We ran DFT-LDA on tetragonal distrontium iridium tetroxide (I4/mmm) and found that its volume per atom is 13.3 Å^3/atom. Experimentally, Sr2IrO4 (I41/acd) has a volume of 13.89 Å³/atom (diffraction). We ran MACE-MPA-0 (machine-learned potential) on Ta3V3B8 (Cm) and found that its K_0 is 339 GPa. When Mn2SSe (P-6m2) is calculated with DFT (PBEsol), the Fermi velocity averaged over the Fermi surface is 2.986 10⁵ m/s and the highest spin moment of any atom is 3.598 Bohr magnetons. When cubic cobalt diselenide (Pa-3) (on the lattice of CoTe2) is calculated with HSE06 hybrid DFT, the magnetic moment is 0.33 μB per atom. We ran DFT (PBE) on trigonal strontium cerium oxide (P3m1) (-1% biaxial strain in the (0001) plane) and found that its a-axis lattice constant is 3.823 Å, its c-axis length is 6.146 Å, its theoretical density is 5.885 g/cm^3, its mean nearest-neighbor separation is 2.304 Å, its shortest bond length from Ce to its first coordination sphere is 2.157 Å and its longest center-to-vertex distance in the Ce coordination polyhedron is 2.554 Å. In the lab, unstrained SrCeO3 (perovskite, Pnma) shows a density of 5.854 g/cm³ (from unit-cell volume). We ran r2SCAN meta-GGA on GeSi5N8 (Pm) (-3.6% biaxial strain in the (100) plane, other dimensions held) and found that its elastic strain energy is 55.39 meV/atom and its direction-averaged in-plane stress σ_ip (positive for tension) is -24.66 GPa. We ran revPBE+D3(BJ) on Al2GaNP2 (P3m1) (at 3 GPa) and found that its theoretical energy band gap is 0.00 eV. We ran DFT (PBE) on monoclinic GeNi3PtSi3 (Pm) (-3% uniaxial strain along [001]) and found that its volume per atom is 13.3 Å^3/atom.